Experimentally, CuNbO3 (C2/m) has a smallest direct gap of 2.09 eV (powder, diffuse reflectance). DD-r2SCANH gives CuNbO$_3$ (No. 12) a computed smallest direct gap of 2.628 eV.
DFT-PBEsol predicts that Ac$_2$O$_3$ (No. 164) (-3% biaxial strain in the (0001) plane, other dimensions held) has a computed smallest direct gap of 3.756 eV.
DFT-PBEsol predicts that SeO$_2$ (No. 26) has a computed smallest direct gap of 4.038 eV.
DFT-r2SCAN gives C$_{10}$H$_8$Br$_2$F$_2$Sb$_2$Pt (No. 2) a computed smallest direct gap of 0.437 eV.
DFT-r2SCAN gives Ga6AlP6As (R3m) (at 3 GPa) a computed smallest direct gap of 1.847 eV.
HSE06+D3 predicts that SrSb$_4$O$_6$Br$_2$ (No. 139) (-1.5% biaxial strain in the (001) plane) has a computed smallest direct gap of 1.734 eV, an energy relative to the unstrained cell of 5.241 meV/atom and a mean in-plane stress, positive in tension of -3.097 GPa.
Experimentally, GaN (hexagonal, P63mc) has a band gap of 3.5 eV (0 K). DFT-PBEsol predicts that GaN (No. 160) has a computed smallest direct gap of 1.793 eV.
DFT-r2SCAN predicts that Ca$_2$Sc$_2$O$_5$ (No. 12) has a computed smallest direct gap of 4.026 eV.